Task: estimate the r2SCAN result for K2HgPdF6 (Fm-3m).
Answer: largest atomic magnetic moment 1.31 μB, μ_0M 0.00 T and energy change from FM to the most stable non-FM ordering -67.9 meV per magnetic atom

Task: estimate the r2SCAN result for Fe2CoSi (P4/nmm).
Answer: largest atomic magnetic moment 2.79 μB, μ_0M 1.52 T, spin polarization ratio at the Fermi energy (absolute value) 26 % and energy change from FM to the most stable non-FM ordering 111.8 meV per magnetic atom
In the lab, Fe2CoSi (F-43m) shows a saturation moment per atom of 1.3 μB (polycrystal, 1.8 K, SQUID magnetometry).

Q: What does r2SCAN give for Mn6GaSn (P-6m2)?
A: The largest atomic magnetic moment is 3.82 μB, the μ_0M is 0.71 T, the spin polarization ratio at the Fermi energy (absolute value) is 13 % and the energy change from FM to the most stable non-FM ordering is -61 meV per magnetic atom.

Q: What does r²SCAN+rVV10 give for Rb2Ra2V3F12 (P-3m1) (remark: the magnetic order is undecided)?
A: The largest atomic magnetic moment is 2.11 μB, the μ_0M is 0.00 T and the energy change from FM to the most stable non-FM ordering is -278 meV per magnetic atom.

Q: What does r²SCAN+U+rVV10 give for Mn2(OH)F3 (Pm)?
A: The largest atomic magnetic moment is 4.25 μB, the μ_0M is 0.00 T and the energy change from FM to the most stable non-FM ordering is -23 meV per magnetic atom.

Q: What does r2SCAN give for Mn3Fe2Si3 (P63/mcm)?
A: The largest atomic magnetic moment is 3.20 μB, the μ_0M is 1.54 T, the spin polarization ratio at the Fermi energy (absolute value) is 21 % and the energy change from FM to the most stable non-FM ordering is 18 meV per magnetic atom.

Task: estimate the r²SCAN+rVV10 result for Mn4CrS5 (I-4).
Answer: largest atomic magnetic moment 4.10 μB, μ_0M 0.00 T and energy change from FM to the most stable non-FM ordering -169 meV per magnetic atom

Task: estimate the r²SCAN+U result for Mn2Mo3O8 (R3m).
Answer: largest atomic magnetic moment 4.19 μB, μ_0M 0.00 T and energy change from FM to the most stable non-FM ordering -22.1 meV per magnetic atom
In the lab, Mn2Mo3O8 (P63mc) shows an ordered moment of 4.3 μB (for Mn, 4.2 K, neutron powder diffraction).

Q: What does r2SCAN give for Cs2Ag2F13 (C2)?
A: The largest atomic magnetic moment is 0.79 μB, the μ_0M is 0.04 T and the energy change from FM to the most stable non-FM ordering is 0.0 meV per magnetic atom.

Task: estimate the r2SCAN result for NaTiSe2 (R-3m) (remark: the magnetic order is undecided).
Answer: largest atomic magnetic moment 0.85 μB, μ_0M 0.00 T, spin polarization ratio at the Fermi energy (absolute value) 0.0 % and energy change from FM to the most stable non-FM ordering -1 meV per magnetic atom

Task: estimate the r2SCAN result for LaCeIr4 (F-43m).
Answer: largest atomic magnetic moment 0.74 μB, μ_0M 0.08 T, spin polarization ratio at the Fermi energy (absolute value) 66 % and energy change from FM to the most stable non-FM ordering 0.0 meV per magnetic atom

Q: What does r²SCAN+U give for NaMn3O6 (P21/m) (remark: the magnetic order is undecided)?
A: The largest atomic magnetic moment is 3.36 μB, the μ_0M is 1.00 T and the energy change from FM to the most stable non-FM ordering is 0.0 meV per magnetic atom.

Q: What does r²SCAN+rVV10 give for Be2CrO4H (P-3m1)?
A: The largest atomic magnetic moment is 2.30 μB, the μ_0M is 0.00 T and the energy change from FM to the most stable non-FM ordering is -137 meV per magnetic atom.

Q: What does r²SCAN+U give for NaW2O6 (P4/mmm)?
A: The largest atomic magnetic moment is 0.17 μB, the μ_0M is 0.00 T, the spin polarization ratio at the Fermi energy (absolute value) is 0.0 % and the energy change from FM to the most stable non-FM ordering is -6 meV per magnetic atom.

Q: What does r2SCAN give for Ba2MnSbO6 (I4/mmm)?
A: The largest atomic magnetic moment is 3.28 μB, the μ_0M is 0.35 T and the energy change from FM to the most stable non-FM ordering is 14 meV per magnetic atom.

Q: What does r2SCAN give for Sr2MnOsO6 (I4/m)?
A: The largest atomic magnetic moment is 3.13 μB, the μ_0M is 0.00 T, the spin polarization ratio at the Fermi energy (absolute value) is 0.0 % and the energy change from FM to the most stable non-FM ordering is -155.7 meV per magnetic atom.

Q: What does r²SCAN+U+rVV10 give for tungsten oxytrichloride (P-421m) (remark: the magnetic order is undecided)?
A: The largest atomic magnetic moment is 0.36 μB, the μ_0M is 0.00 T and the energy change from FM to the most stable non-FM ordering is 0.0 meV per magnetic atom.

Task: estimate the r2SCAN result for WCo2Ir4Ga (P4/mmm).
Answer: largest atomic magnetic moment 1.70 μB, μ_0M 0.00 T and spin polarization ratio at the Fermi energy (absolute value) 0.0 %

Task: estimate the r2SCAN result for LiEu3N2 (R-3m).
Answer: largest atomic magnetic moment 6.52 μB, μ_0M 1.79 T, spin polarization ratio at the Fermi energy (absolute value) 86 % and energy change from FM to the most stable non-FM ordering 12 meV per magnetic atom

Q: What does r2SCAN give for CeN (Fm-3m) (remark: the magnetic order is undecided)?
A: The largest atomic magnetic moment is 0.60 μB, the μ_0M is 0.25 T, the spin polarization ratio at the Fermi energy (absolute value) is 66 % and the energy change from FM to the most stable non-FM ordering is 2.7 meV per magnetic atom.

Q: What does r²SCAN+U+rVV10 give for NaTiCl3 (Fddd)?
A: The largest atomic magnetic moment is 1.58 μB, the μ_0M is 0.00 T and the energy change from FM to the most stable non-FM ordering is -6 meV per magnetic atom.

Q: What does r²SCAN+U give for AgMn2FeO6 (C2/m)?
A: The largest atomic magnetic moment is 3.96 μB, the μ_0M is 0.00 T and the energy change from FM to the most stable non-FM ordering is -33.1 meV per magnetic atom.

Q: What does r²SCAN+rVV10 give for Pm2Ac2AsS2F2 (R-3m) (remark: 4f moments left out)?
A: The largest atomic magnetic moment is 0.03 μB, the μ_0M is 0.04 T, the spin polarization ratio at the Fermi energy (absolute value) is 44 % and the energy change from FM to the most stable non-FM ordering is 7 meV per magnetic atom.

Task: estimate the r2SCAN result for potassium osmate (Amm2).
Answer: largest atomic magnetic moment 0.67 μB, μ_0M 0.00 T and energy change from FM to the most stable non-FM ordering -57 meV per magnetic atom

Task: estimate the r²SCAN+U result for Cs9Ni8O17 (P1) (remark: the magnetic order is undecided).
Answer: largest atomic magnetic moment 0.83 μB, μ_0M 0.11 T and energy change from FM to the most stable non-FM ordering 0.0 meV per magnetic atom

Q: What does r²SCAN+U give for AgTiF6 (P21/c)?
A: The largest atomic magnetic moment is 0.47 μB, the μ_0M is 0.00 T and the energy change from FM to the most stable non-FM ordering is -66 meV per magnetic atom.

Q: What does r2SCAN give for Mn2Ni2Ga (R-3m)?
A: The largest atomic magnetic moment is 3.60 μB, the μ_0M is 0.00 T, the spin polarization ratio at the Fermi energy (absolute value) is 0.0 % and the energy change from FM to the most stable non-FM ordering is -51 meV per magnetic atom.

Task: estimate the r²SCAN+rVV10 result for FeNb2S4 (Cc).
Answer: largest atomic magnetic moment 3.17 μB and μ_0M 0.00 T

Task: estimate the PBE result for U3B16 (Amm2).
Answer: largest atomic magnetic moment 1.38 μB, μ_0M 0.25 T, spin polarization ratio at the Fermi energy (absolute value) 38 % and energy change from FM to the most stable non-FM ordering 13 meV per magnetic atom

Task: estimate the r2SCAN result for Sr2FeTaO6 (P21/c).
Answer: largest atomic magnetic moment 3.94 μB, μ_0M 0.00 T and energy change from FM to the most stable non-FM ordering -31 meV per magnetic atom

Q: What does r2SCAN give for MnNiAs (P4/nmm)?
A: The largest atomic magnetic moment is 3.79 μB, the μ_0M is 0.00 T, the spin polarization ratio at the Fermi energy (absolute value) is 0.0 % and the energy change from FM to the most stable non-FM ordering is -50.8 meV per magnetic atom.

Q: What does r²SCAN+U give for nickel oxyhydroxide (P-3m1)?
A: The largest atomic magnetic moment is 1.53 μB, the μ_0M is 0.34 T and the spin polarization ratio at the Fermi energy (absolute value) is 100 %.